C22H15Cl2O6P (P1): theory against experiment

Volume. Calculations give 11.17 Å³/atom with SevenNet-0+D3(BJ) (machine-learned potential), 11.07 Å³/atom with r2SCAN+rVV10 and 11.15 Å³/atom with rVV10. In the lab it is 11.67 Å³/atom (293 K, diffraction).